Na2Si2S5 [Cmcm, No. 63] | r2SCAN meta-GGA | atomic volume 23.5 Å³/atom; vs experimental value: volume 23.18 Å³/atom (diffraction)
SnSi2O6 [C2/c, No. 15], electrons as charge carriers | HSE06 + SOC | Seebeck coefficient S at T = 900 K and doping concentration 1e+18 cm⁻³ -545 μV K⁻¹ | Seebeck coefficient S at T = 900 K and doping concentration 1e+19 cm⁻³ -349 μV K⁻¹ | Seebeck coefficient S at T = 900 K and doping concentration 1e+20 cm⁻³ -165 μV K⁻¹
trechmannite AgAsS2 | r2SCAN meta-GGA | Ag RMS displacement per axis at 298 K 0.170 angstrom | As RMS displacement per axis at 298 K 0.122 angstrom | S RMS displacement per axis at 298 K 0.128 angstrom
BaGaF5 [P2_1, No. 4] | r2SCAN meta-GGA | calculated electronic band gap E_g in the nonpolar reference state 7.03 eV
farringtonite-type MgCo2(PO4)2 | r2SCAN+U and HSE06 | low-frequency dielectric constant 5.9
Ba3Sc4O9 [R-3, No. 148] | r2SCAN meta-GGA | calculated band gap 4.10 eV
AgHg2InS4 [Cm, No. 8], positive charge carriers (holes) | HSE06 + SOC | Seebeck coefficient S at T = 600 K and doping concentration 1e+18 cm⁻³ 604 μV K⁻¹ | Seebeck coefficient S at T = 600 K and doping concentration 1e+19 cm⁻³ 412 μV K⁻¹ | Seebeck coefficient S at T = 600 K and doping concentration 1e+20 cm⁻³ 227 μV K⁻¹ | Seebeck coefficient S at T = 600 K and doping concentration 1e+21 cm⁻³ 91 μV K⁻¹
Ag2MgGeSe4 [I-4] | r2SCAN + SOC (remark: The undoped crystal's own electrons and holes change the coefficient by 10 μV/K or more up to 10¹⁸ per cm³ at 900 K, and the second set's often at heavier doping and lower temperature too. Those values hang on the gap, and on giving electrons and holes the same relaxation time. r2SCAN usually makes a gap too narrow. HSE06 gives these bands a gap of 1.54 eV) | undoped electrical conductivity over relaxation time at 600 K 0.00036 ×10¹⁸ per Ω m s | undoped electrical conductivity over relaxation time at 900 K 0.017 ×10¹⁸ per Ω m s